Crystal & Symmetry & System & Functional & Volume [Å³ per atom] & measured \\
\hline
rock-salt TeY & - & - & revPBE & 30 & volume = 28.30 Å³/atom (diffraction) \\
MgZnSeTe & P3m1 & - & GGA-PBEsol & 27 & - \\
BC$_{2}$P & P222$_{1}$ & -3.6% uniaxial strain along [100] & GGA-PBE & 8 & - \\
molybdenum arsenide MoAs & P6$_{3}$/mmc & - & MACE-MPA-0 (machine-learned potential) & 16 & - \\
indium gallium oxide InGaO$_{3}$ & R3c & +1.6% uniaxial strain along [11-20] & r²SCAN & 11 & unstrained InGaO3 (P63/mmc): volume = 11.42 Å³/atom (diffraction) \\
Sb$_{3}$ScSe$_{4}$Te$_{2}$ & R3m & +2% uniaxial strain along [0001] & PBE+D3(BJ) & 27 & - \\
GeSi7 & Amm2 & at 1.5 GPa & PET-OMat-S (machine-learned potential) & 20 & - \\
ordered KAg$_{4}$Te$_{1.5}$Se$_{1.5}$ & Pmm2 & - & GGA-PBEsol & 24 & - \\
titanium molybdenum nitride Ti$_{5}$MoN$_{6}$ & C2/m & -3.6% uniaxial strain along [001] & GGA-PBEsol & 9 & - \\
ordered TaW$_{0.5}$Mo$_{0.5}$P$_{2}$ & Pmm2 & -0.5% uniaxial strain along [100] & r²SCAN & 15 & - \\
MoSeTe & P-6m2 & +1% biaxial strain in the (0001) plane & rev-vdW-DF2 & 23 & - \\
monoclinic ZrO2 & P21/c & -2% uniaxial strain along [001] & SevenNet-0 (machine-learned potential) & 12 & unstrained ZrO2 (P21/c): volume = 11.74 Å³/atom (diffraction) \\
GeHfO$_{7}$Sc$_{2}$ & Cm & at 5 GPa & MACE-MPA-0 (machine-learned potential) & 11 & - \\
SnSi11 & Pmm2 & - & PET-OMAD-S (machine-learned potential) & 21 & - \\
In4As3P & P-43m & +0.8% biaxial strain in the (001) plane & GFN1-xTB (tight binding) & 28 & - \\
Na$_{5}$NiO$_{2}$S & P4/mmm & - & GGA-PBEsol & 18 & volume = 18.99 Å³/atom (diffraction) \\
NaNbO3 & R3m & -0.75% biaxial strain in the (0001) plane & PW91 & 13 & unstrained NaNbO3 (Pbcm): volume = 11.88 Å³/atom (diffraction) \\
high cristobalite (O$_{2}$Si) & - & -2.4% uniaxial strain along [111] & GGA-PBEsol & 17 & unstrained O2Si (Fd-3m): volume = 15.04 Å³/atom (diffraction) \\
lonsdaleite Ge & - & +3.6% biaxial strain in the (0001) plane & Tersoff (force field) & 24 & unstrained Ge (Fd-3m): volume = 22.63 Å³/atom (diffraction) \\
ordered InSb$_{0.25}$As$_{0.5}$P$_{0.25}$ & P-42m & - & GFN1-xTB (tight binding) & 29 & - \\
ordered K$_{0.5}$Li$_{0.5}$BiO$_{3}$ & R3 & - & GGA-PBEsol & 14 & - \\
O$_{7}$P$_{2}$Si & P6$_{3}$/m & - & GGA-PBEsol & 12 & O7P2Si (P21/c): volume = 10.88 Å³/atom (diffraction) \\
ScSn3Si4 & Pm-3m & -1.5% biaxial strain in the (001) plane & GGA-PBE & 22 & - \\
zinc-blende InAs & F-43m & -2% biaxial strain in the (001) plane & PBE+D3(BJ) & 28 & unstrained InAs (F-43m): volume = 27.79 Å³/atom (diffraction) \\